First-principles data

Q: What does PBEsol give for a (11-20)-oriented surface of CuPt-ordered In0.5Ga0.5As (#160) (film thickness 6.2 Å)?
A: The valence band maximum below the vacuum level is 4.99 eV.

Q: What does PBEsol give for a (11-20)-oriented surface of trigonal ordered Si0.25Ge0.75 (#156) (8.0 Å thick hydrogen-passivated film)?
A: The valence band maximum below the vacuum level is 4.65 eV.

Q: What does PBE give for a (11-20)-oriented surface of hexagonal intermetallic Sr2AgAuBi2 (#187) (film thickness 4.9 Å)?
A: The valence band maximum below the vacuum level is 3.82 eV.

Q: What does PBEsol give for a (110)-oriented surface of zircon-type HfSiO4 (film thickness 9.3 Å)?
A: The valence band maximum below the vacuum level is 7.91 eV.

Q: What does RPBE give for the (110) surface of zinc-blende ZnS (F-43m) (7.7 Å film)?
A: The valence band maximum below the vacuum level is 6.06 eV.
Measurements on the (110) surface of ZnS (F-43m) find an ionisation energy of 7.5 eV ((110) face, photoemission).

Q: What does WC give for a (11-20)-oriented surface of trigonal In3P2As (#156) (film thickness 8.4 Å)?
A: The valence band maximum below the vacuum level is 5.12 eV.

Task: estimate the PBE result for the (100) surface of Nb2S5 (C2) (7.8 Å film).
Answer: valence band maximum below the vacuum level 6.35 eV

Q: What does PBEsol give for the (010) surface of GeSiN2O (Cc) (5.7 Å film)?
A: The valence band maximum below the vacuum level is 6.40 eV.

Task: estimate the HSE06 result for the (10-10) surface of 4H-SiC (P63mc) (10.7 Å film, hydrogen-capped).
Answer: valence band maximum below the vacuum level 5.63 eV

Task: estimate the PBEsol result for a (010)-oriented surface of orthorhombic Ga3PAsSb (#44) (film thickness 8.1 Å).
Answer: valence band maximum below the vacuum level 4.66 eV

Task: estimate the LDA result for the (100) surface of HfO2 (P42/nmc) (9.0 Å film).
Answer: valence band maximum below the vacuum level 5.41 eV

Q: What does PBE give for a (11-20)-oriented surface of rhombohedral MgAu2TiGe2 (magnesium gold titanium germanide) (#160) (film thickness 4.3 Å)?
A: The valence band maximum below the vacuum level is 4.41 eV.

Task: estimate the PBE result for a (11-20)-oriented surface of trigonal SrCeO3 (strontium cerium oxide) (#156) (film thickness 9.6 Å).
Answer: valence band maximum below the vacuum level 4.22 eV

Task: estimate the PBE result for the (110) surface of InN (F-43m) (14.1 Å film).
Answer: valence band maximum below the vacuum level 5.04 eV

Task: estimate the LDA result for a (110)-oriented surface of zinc-blende CdS (film thickness 18.8 Å).
Answer: valence band maximum below the vacuum level 6.18 eV
Measurements on CdS (phase not stated) find an ionisation energy of 6.7 eV (single crystal, (110) face, 1x1 surface).

Task: estimate the PBE+D3(BJ) result for a two-dimensional crystal of monoclinic BiSb3Se4Te2 (#6) (1L nanosheet).
Answer: valence band maximum below the vacuum level 5.50 eV